KScHf2O6 (space group Amm2, orthorhombic), at p = 8 GPa by PBEsol → hole effective mass (harmonic mean over directions) 1.711 m₀
ZnAl2Te4, 2D sheet by RPBE → N(E) within ~0.2 eV of EF 0.196 states/eV per atom
Bi2As4Se6Te3, 2D sheet by MACE-MPA-0 (machine-learned potential) → heat of formation -0.1 eV per atom
CrSb (space group P63/mmc), on the lattice of TiSb by PBE → N(E) within ~0.2 eV of EF 0.591 states/eV per atom, spin polarization P close to the Fermi level 66.32 %, maximum local spin moment 3.078 μB [experiment: unstrained CrSb (NiAs type, P63/mmc): ordered moment = 2.8 μB (for Cr, neutron diffraction)]
GeSc2Se2Te2 (space group Imm2, orthorhombic) by PET-MAD-S 1.6 (machine-learned potential) → atomic volume 27 Å3/atom
InAu2BiSb2 (space group R3m, rhombohedral) by PBE → lattice constant a 4.623 Å, c lattice constant 26.53 Å, ρ 9.752 g/cm³, mean NN distance 2.886 Å
Hg2AsBr (space group R3m, rhombohedral) by LDA → atomic volume 30 Å3/atom
Mn2Ni (space group P4/nmm) by MACE-MPA-0 (machine-learned potential) → heat of formation 0.0 eV per atom
K2Ca2AsBi (space group P4mm) by LAK → single-crystal elastic constant C33 39.80 GPa, single-crystal elastic constant C44 7.30 GPa, VRH Poisson's ratio 0.274, longitudinal wave velocity of the polycrystalline aggregate 3.424 km/s, aggregate shear-wave velocity VS 1.911 km/s, θD^el 189.3 K
CsPb2Br5 (space group I4/mcm, tetragonal) by LDA → lattice constant a 8.268 Å, c lattice constant 14.54 Å, ρ 6.325 g/cm³, mean NN distance 3.026 Å [experiment: a = 8.493, c = 15.179 Å (layered tetragonal, single crystal, 300 K, single-crystal XRD)]
YLuO3 (space group P3m1, trigonal) by MACE-MPA-0 (machine-learned potential) → arithmetic mean of the Voigt and Reuss shear moduli 49.01 GPa, aggregate Young's modulus Y (VRH) 133.0 GPa, single-crystal elastic constant C11 263.8 GPa, single-crystal elastic constant C12 148.3 GPa, single-crystal elastic constant C13 104.1 GPa, single-crystal elastic constant C33 191.8 GPa
Eu5Zn2Ga7 (space group Cmcm, orthorhombic) by PBE+U → maximum local spin moment 6.750 μB
Si3CSn2 (space group P3m1, trigonal), (0001) in-plane biaxial strain of +1.5% by r²SCAN → strain energy 5.326 meV per atom, average of the two in-plane principal stresses (tension taken as positive) 2.692 GPa
YScAl2N4 (space group P2/m, monoclinic), under biaxial strain of -1.5% in the (001) plane, other dimensions fixed by LDA → strain energy 8.888 meV per atom, average of the two in-plane principal stresses (tension taken as positive) -9.239 GPa
VAl (space group P4/mmm, tetragonal) by PBE (remark: without LO-TO splitting) → highest phonon wavenumber at q = 0 (without LO–TO splitting) 323 1/cm
ordered Zr0.25Ti0.75O2 (space group Cmmm, orthorhombic) by PBE → computed direct band gap 2.137 eV
AgPd6AuSn4 (space group P-3m1), at 6 GPa by PBE → change in cell volume -4.334 %
BaCaHf2O6 (space group Fm-3m, cubic) by r²SCAN → computed Eg 4.2 eV
Pb3ZrSn2O9 (space group P-3m1, trigonal) by MACE-MPA-0 (machine-learned potential) → atomic volume 14 Å3/atom
PtSb (space group Fm-3m) by r²SCAN → N(E) within ~0.2 eV of EF 0.450 states/eV per atom, average Fermi velocity 12.11 10⁵ m/s, energy per atom referenced to the P63/mmc structure 118.5 meV per atom
Cs2CdSeSO6 (space group R-3m), R-3m order with 0% unlike pairs by MACE-MPA-0+D3(BJ) (machine-learned potential) → atomic volume 19 Å3/atom
SnPt2SSe5, sheet, +0.5% uniaxial strain in its plane, at right angles to a shortest lattice vector by MACE-MPA-0 (machine-learned potential) → strain energy 0.195 meV per atom, uniaxial membrane stress (negative in compression) 0.312 N/m
KSrCO3F (space group P-6m2, hexagonal), uniaxial [0001] strain of +4.5% by LDA → effective mass of electrons 0.58 m₀
Si (space group C2/m, monoclinic), +3.6% uniaxial deformation along [100], cell otherwise fixed by Tersoff (force field) → strain energy 11.22 meV per atom, tension-positive uniaxial stress 4.659 GPa